Simulation summary

| Compound | Symmetry | System | Theory | Remark | Result | lab value |
|---|---|---|---|---|---|---|
| Mg2SnCdTe4 | C2/m | - | DFT (PBEsol) | - | average nearest-neighbor distance at the 6-coordinate Te site 3.020 Å | - |
| orthorhombic Pd2Ni12CuAg | Cmmm | - | r2SCAN meta-GGA | - | spin polarisation near the Fermi level -73.65 %; highest spin moment of any atom 0.779 Bohr magnetons | - |
| CuAu-ordered In0.5Ga0.5P | - | +2.4% biaxial strain in the (001) plane | DFT-LDA | - | hole effective mass m_h* harmonically averaged over directions 0.139 m₀ | - |
| Si5Se5S | Cm | on the lattice of Ge5Se5S | SOGGA | - | D(E) averaged from about 0.4 eV below to about 0.4 eV above E_F 0.346 states/eV per atom | - |
| orthorhombic ordered W0.5Mo0.5O2 | Amm2 | - | r2SCAN meta-GGA | - | hole effective mass m_h* harmonically averaged over directions 0.485 m₀ | - |
| triclinic C8H8N18O8 | P-1 | +2% biaxial strain in the (001) plane | rVV10 | - | mean atomic volume 10.3 Å^3/atom | unstrained C8H8N18O8 (P-1): volume = 10.31 Å³/atom (85 K, diffraction) |
| tetragonal Sc4AsS3 | I4/mmm | - | MACE-MPA-0 (machine-learned potential) | without LO-TO splitting | maximum zone-center phonon frequency (no LO-TO splitting) 291 cm^-1 | - |
| hexagonal Ti3Pd2PtIn3 | P-62m | +1.2% uniaxial strain along [0001] | DFT (PBEsol) | - | D(E) averaged from about 0.2 eV below to about 0.2 eV above E_F 0.664 states/eV per atom; spin polarisation near the Fermi level -6.32 %; highest spin moment of any atom 0.320 Bohr magnetons; elastic strain energy -0.053 meV atom⁻¹; axial stress under uniaxial loading (tensile positive) 0.471 GPa | - |
| trigonal Cd2HgTe3 | P3m1 | - | PET-OMAD-S (machine-learned potential) | - | mean atomic volume 34.4 Å^3/atom | - |
| U2TlSe6 | Immm | +2.4% biaxial strain in the (001) plane | DFT (PBEsol) | - | lattice parameter along the a axis 3.998 Å; unit-cell parameter b 5.617 Å; lattice parameter c 20.93 Å; D_calc 8.154 g cm⁻³; average nearest-neighbour interatomic distance 2.875 Å; shortest U–neighbor distance in the first coordination shell 2.838 Å | U2TlSe6 (Immm): a = 4.039, b = 5.552, c = 21.646 Å (100 K, diffraction, on the paper's own axes) |
| monoclinic Sc6Co3AsP2 | C2 | at 5 GPa | r2SCAN meta-GGA | - | lattice parameter along the a axis 8.318 Å; unit-cell parameter b 9.670 Å; lattice parameter c 5.164 Å; D_calc 5.024 g cm⁻³; average nearest-neighbour interatomic distance 2.494 Å; shortest Sc–neighbor distance in the first coordination shell 2.606 Å | - |
| orthorhombic Pt2FeCo | Imm2 | - | HSE06 hybrid DFT | doubtful: it includes the strain energy of another functional's geometry | formation energy from the elements -0.35 eV per atom | - |
| monoclinic Rb4IrS4 | C2/m | on the lattice of Cs4IrS4 | DFT (PBEsol) | - | D(E) averaged from about 0.2 eV below to about 0.2 eV above E_F 0.474 states/eV per atom; spin polarisation near the Fermi level -88.92 %; polycrystalline shear modulus in the Voigt-Reuss-Hill approximation 5.88 GPa; modulus of elasticity (Hill average) 14.95 GPa; highest spin moment of any atom 1.239 Bohr magnetons; Poisson's ratio (Hill) 0.270 | - |
| orthorhombic ordered Hf0.25Ti0.75O2 | Immm | - | GFN1-xTB (tight binding) | - | mean atomic volume 9.7 Å^3/atom | - |
| orthorhombic MoIr | Pmma | - | vdW-DF3-opt2 | - | D(E) averaged from about 0.4 eV below to about 0.4 eV above E_F 0.681 states/eV per atom | - |
| Ag8Ni | I4/mmm | - | r2SCAN meta-GGA | - | D(E) averaged from about 0.2 eV below to about 0.2 eV above E_F 0.316 states/eV per atom; polycrystalline shear modulus in the Voigt-Reuss-Hill approximation 33.08 GPa; modulus of elasticity (Hill average) 90.33 GPa; elastic stiffness constant C11 160.4 GPa; elastic stiffness constant C12 70.78 GPa; elastic stiffness constant C13 102.2 GPa | - |
| orthorhombic ordered In0.25Ga0.75P0.25Sb0.75 | Pmm2 | - | r2SCAN meta-GGA | - | formation energy from the elements -0.23 eV per atom | - |
| trigonal Pt3Zn2Sn | P-3m1 | - | HSE06 hybrid DFT | doubtful: it includes the strain energy of another functional's geometry | formation energy from the elements -0.56 eV per atom | - |
| C10H8BrNO2S | P-1 | - | HSE06+D3 | - | electron effective mass m* 1.76 m₀ | - |
| rhombohedral ordered Mg0.375Zn0.625S | R3m | - | DFT (PBEsol) | - | mean atomic volume 20.4 Å^3/atom | - |
| Ca2NbN3 | C2/c | -3% biaxial strain in the (010) plane, other dimensions held | r2SCAN meta-GGA | - | average nearest-neighbour interatomic distance 2.050 Å; shortest Nb–neighbor distance in the first coordination shell 1.861 Å; longest Nb–X distance (X = first-shell neighbor) 2.006 Å | - |
| SrFeBi2O6 | R3 | +2% uniaxial strain along [0001] | r2SCAN meta-GGA | - | average Poisson strain -0.537 % | - |
| HfMnIr2Co2Ga2 | P-4m2 | - | PET-OMat-S (machine-learned potential) | - | bulk modulus B_0 188 GPa | - |
| tetragonal Ca2Hf2Ni11Pd | I4/mmm | - | SevenNet-0 (machine-learned potential) | - | bulk modulus B_0 147 GPa | - |